Calculated properties

SrCu2O2 [I4_1/amd], [001] axis strained uniaxially by -1% / PBEsol (remark: without LO-TO splitting) / highest-frequency Γ mode without LO–TO splitting 618 cm⁻¹
indium monosulfide (InS) [I4/mmm] / PBEsol (remark: without LO-TO splitting) / highest-frequency Γ mode without LO–TO splitting 270 cm⁻¹; vs lab value: InS (Pnnm): highest zone-centre phonon 317.6 cm⁻¹ (single crystal, 300 K, Raman scattering)